Computed values

[PBEsol] CaZnAsF (No. 129) (remark: without LO-TO splitting): highest optical phonon frequency at Γ = 308 cm⁻¹
[r²SCAN] CdSnGeZnSe4 (No. 6) (remark: without LO-TO splitting): highest optical phonon frequency at Γ = 237 cm⁻¹
[PBEsol] Mo4CuGa (No. 97) (remark: without LO-TO splitting): highest optical phonon frequency at Γ = 319 cm⁻¹
[r2SCAN+D3(BJ)] CaMgAsCl (No. 166), at 1.5 GPa (remark: without LO-TO splitting): highest optical phonon frequency at Γ = 308 cm⁻¹
[LDA] Pb3CdSe4 (No. 12) (remark: without LO-TO splitting): highest optical phonon frequency at Γ = 153 cm⁻¹
[SevenNet-0 (machine-learned potential)] Ir5Ni (No. 123), +1% isotropic strain within the (110) plane (remark: without LO-TO splitting): highest optical phonon frequency at Γ = 162 cm⁻¹
[HSE06] LaCuO2 (No. 194) (remark: without LO-TO splitting): highest optical phonon frequency at Γ = 705 cm⁻¹ [measured: LaCuO2 (3-layer polytype, R-3m): highest zone-centre phonon = 652 cm⁻¹ (powder, Raman)]
[MACE-MPA-0 (machine-learned potential)] YAgAu2 (No. 139) (remark: without LO-TO splitting): highest optical phonon frequency at Γ = 137 cm⁻¹
[SevenNet-l3i5 (machine-learned potential)] Rh4Sn3Pb5 (P-43m), +1.2% uniaxial strain along [110] (remark: without LO-TO splitting): highest optical phonon frequency at Γ = 125 cm⁻¹
[r²SCAN] Na2PbHgCl6 (No. 146), +0.75% uniaxial deformation along [1-100] (remark: without LO-TO splitting): highest optical phonon frequency at Γ = 239 cm⁻¹
[r²SCAN] KSc2F7 (No. 65) (remark: without LO-TO splitting): highest optical phonon frequency at Γ = 545 cm⁻¹
[PBEsol] Cu2HgSnS4 (I-42m), -2% uniaxial strain along [110] (remark: without LO-TO splitting): highest optical phonon frequency at Γ = 340 cm⁻¹
[PBEsol] moissanite-6H (silicon carbide), at 2.5 GPa (remark: without LO-TO splitting): highest optical phonon frequency at Γ = 942 cm⁻¹ [measured: SiC (3C (zinc blende), F-43m) at ambient pressure: highest zone-centre phonon = 797.5 cm⁻¹ (292 K, FTIR reflectance)]
[HSE06] Cs2MoOF5 (No. 107), -2.4% isotropic strain within the (001) plane (remark: without LO-TO splitting): highest optical phonon frequency at Γ = 987 cm⁻¹
[PBEsol] InAl5N4P2 (R3) (remark: without LO-TO splitting): highest optical phonon frequency at Γ = 801 cm⁻¹
[PET-OMAD-S (machine-learned potential)] Mn3Fe (No. 221) (remark: without LO-TO splitting): highest optical phonon frequency at Γ = 221 cm⁻¹
[PBEsol] Ba3NiO4 (No. 167), -2.4% uniaxial deformation along [11-20] (remark: without LO-TO splitting): highest optical phonon frequency at Γ = 618 cm⁻¹
[r2SCAN+D3(BJ)] AlTe (aluminum monotelluride) (No. 164) (remark: without LO-TO splitting): highest optical phonon frequency at Γ = 444 cm⁻¹
[HSE06] WAu2Ag (No. 123) (remark: without LO-TO splitting): highest optical phonon frequency at Γ = 161 cm⁻¹
[SevenNet-l3i5 (machine-learned potential)] Sn4GeSi3 (No. 160), +2.25% [1-100]/[0001] shear strain (remark: without LO-TO splitting): highest optical phonon frequency at Γ = 400 cm⁻¹
[PBEsol] Ba3SrNb2O9 (No. 164), -3% isotropic strain within the (10-10) plane (remark: without LO-TO splitting): highest optical phonon frequency at Γ = 843 cm⁻¹
[MACE-MPA-0 (machine-learned potential)] Pd5Ge (No. 12) (remark: without LO-TO splitting): highest optical phonon frequency at Γ = 230 cm⁻¹
[HSE06+D3] NaInP2Se3S3 (No. 1), cell parameters taken from NaAlP2Se3S3 (remark: without LO-TO splitting): highest optical phonon frequency at Γ = 589 cm⁻¹
[PET-OMat-S (machine-learned potential)] In2AsN (P4/mmm), at 6 GPa (remark: without LO-TO splitting): highest optical phonon frequency at Γ = 268 cm⁻¹
[PBEsol] CdInGaSe2Te2 (No. 5) (remark: without LO-TO splitting): highest optical phonon frequency at Γ = 235 cm⁻¹
[r2SCAN+D3(BJ)] Sn2SiSe6 (No. 148) (remark: without LO-TO splitting): highest optical phonon frequency at Γ = 352 cm⁻¹
[r²SCAN] Ag2HgHfSTe3 (Cm) (remark: without LO-TO splitting): highest optical phonon frequency at Γ = 357 cm⁻¹
[r2SCAN+D3(BJ)] gamma-InSe (R3m), at 3 GPa (remark: without LO-TO splitting): highest optical phonon frequency at Γ = 242 cm⁻¹ [measured: InSe (gamma (layered), R3m) at ambient pressure: highest zone-centre phonon = 227 cm⁻¹ (Raman)]
[HSE06] CaMn2Si2N (No. 139) (remark: not the ground state; doubtful; without LO-TO splitting): highest optical phonon frequency at Γ = 1018 cm⁻¹
[r²SCAN] defect stannite zinc indium selenide (remark: without LO-TO splitting): highest optical phonon frequency at Γ = 223 cm⁻¹
[r2SCAN+rVV10] Ge3STe5 (No. 156), cell parameters taken from Zr3STe5 (remark: without LO-TO splitting): highest optical phonon frequency at Γ = 254 cm⁻¹
[PBEsol] Cd4SeTe3 (P3m1) (remark: without LO-TO splitting): highest optical phonon frequency at Γ = 182 cm⁻¹